formula, symmetry, functional, average volume per atom [Å^3/atom], lab value
WTi4C5, "P63/mmc, hexagonal", DFT (r2SCAN), 10, -
Ir4Si3As2Te3, "P1, triclinic", r2SCAN+rVV10, 19, -
famatinite-type Cu3SbSe4, -, r2SCAN+rVV10, 22, volume 22.59 Å³/atom (diffraction)
Pd15La4Na, "P4/mmm, tetragonal", DFT (r2SCAN), 18, -
UVO11AsSe, "P-1, triclinic", r2SCAN+D4, 16, -
InZn5Te6, "R3m, rhombohedral", DFT (r2SCAN), 29, -
Ca2S2O4, "Pbcm, orthorhombic", DFT (r2SCAN), 16, -
Ba4Ni4CrO28P7, "P1, triclinic", r2SCAN+U, 13, -
ZnInSbTe, Pmn21, DFT (r2SCAN), 32, -
Pt2YCa, "P4/mmm, tetragonal", DFT (r2SCAN), 21, -
Zn2HgO3, "Fdd2, orthorhombic", DFT (r2SCAN), 13, -
Sn2Hf6ScN6, "R-3m, rhombohedral", DFT (r2SCAN), 14, -
Ga3ScN4, "Pmn21, orthorhombic", DFT (r2SCAN), 12, -
Sn2Au2La8CsAs5Te2, "R-3m, rhombohedral", r2SCAN+rVV10, 31, -
MnTb18Pb8I18, "Cm, monoclinic", r2SCAN+rVV10, 35, -
Ir15TbLa16O48, "P1, triclinic", r2SCANh, 13, -
TaB, Pnma, DFT (r2SCAN), 11, TaB (Cmcm): volume 11.21 Å³/atom (diffraction)
AcB6, "Pm-3m, cubic", revTPSS, 10, -
InZnNaS3, "R3m, rhombohedral", DFT (r2SCAN), 21, -
Sc3K3Te2Se4, "P-3m1, trigonal", r2SCAN+rVV10, 28, -
Ti6Ta2Co17Al6Si, Fm-3m, DFT (r2SCAN), 12, -
Nb2Sr2SiO7, "P21, monoclinic", DFT (r2SCAN), 14, -
InLaN2, "Pna21, orthorhombic", HSEsol, 18, -
In2N, "P-3m1, trigonal", r2SCAN+rVV10, 20, -
AgIn5Se8, Pmma, r2SCAN+rVV10, 26, AgIn5Se8 (P-42m): volume 27.86 Å³/atom (diffraction)
Bi3InZn2Cs3, "Pmmn, orthorhombic", r2SCAN+rVV10, 37, -
PbAl7Ga8As15S, "Cm, monoclinic", hybrid DFT (HSE06), 23, -
IrCa6, "R-3, rhombohedral", DFT (r2SCAN), 38, -
Sn2CoGe, "Cmce, orthorhombic", DFT (r2SCAN), 19, -
TaBa2O4, "I4/mmm, tetragonal", DFT (r2SCAN), 16, -
Cu16Se3S5, "Pm, monoclinic", DFT (r2SCAN), 17, -
AlK2AsS, "Pbam, orthorhombic", HSE06+D3, 27, -